First-principles data

Crystal	Space group	System	Functional	Remark	Result	experimental value
Ti3Pd2(110) surface	P4/mmm	slab thickness = 6.0 Å	DFT (r2SCAN)	-	E_surf 1.85 J m-2	-
tysonite lanthanum trifluoride	P-3c1	O-on-F substitution (OF) (next to 6 F and 3 La), substitution level 1/54	hybrid DFT (HSE06)	-	theoretical largest spacing between adjacent energy levels near the Fermi level 5.000 eV; theoretical ε(lowest unoccupied) − ε(highest occupied) 3.826 eV; net spin magnetisation per cell 1 μ_B; maximum atom-resolved spin moment 0.925 μ_B	undoped LaF3 (P-3c1): band gap = 11.2 eV (at an unstated temperature)
Ca4Ni	R-3m	Zn substituting for Ni, 1 in 7	DFT (r2SCAN)	-	density of states N(E) averaged over approximately EF ± 0.4 eV 0.749 states/eV per atom	-
CoGa5	I4/mcm	neutral vacant Co site (VCo), 24 atoms/cell	DFT (LDA)	-	density of states N(E) averaged over approximately EF ± 0.4 eV 0.361 states/eV per atom	-
Pd6Sn2Te	P-62m	neutral vacant Pd site (VPd) (12-fold site), vs. pure elements, 27 atoms/cell	DFT (r2SCAN)	-	formation enthalpy 0.69 eV	-
La2IrRhP2O2	P-4m2	-	r2SCAN+rVV10	-	density of states N(E) averaged over approximately EF ± 0.4 eV 0.425 states/eV per atom	-
ScFe6Ge4(0001) surface	R-3m	slab thickness = 6.5 Å	vdW-DF2	not the ground state	density of states N(E) averaged over approximately EF ± 0.2 eV 1.168 states/eV per atom; spin polarization near the Fermi level -7.22 %; maximum atom-resolved spin moment 2.137 μ_B	-
Nb2Mo(001) surface	I4/mmm	slab thickness = 14.6 Å	DFT (LDA)	doubtful: it includes the strain energy of another functional's geometry	E_surf 2.96 J m-2	-
Rb2Au2SeTe	Amm2	(010) surface, 14.0 Å film	hybrid DFT (HSE06)	doubtful: the cells may differ in a second way, such as a distortion that only some of them made, so their differences needn't come from the stated change	IP 4.91 eV	-
fluorite americium dioxide	-	N-on-O substitution (NO), substitution level 1/16	vdW-DF-cx+U	-	net spin magnetisation per cell 39 μ_B; maximum atom-resolved spin moment 5.652 μ_B	-
GeBiTe3	P21/m	2D slab, 1 monolayer	DFT (LDA)	-	E_vac − EF 5.14 eV	-
Ta3WMo(100) surface	C2/m	slab thickness = 13.1 Å	DFT (r2SCAN)	-	E_vac − EF 3.92 eV	-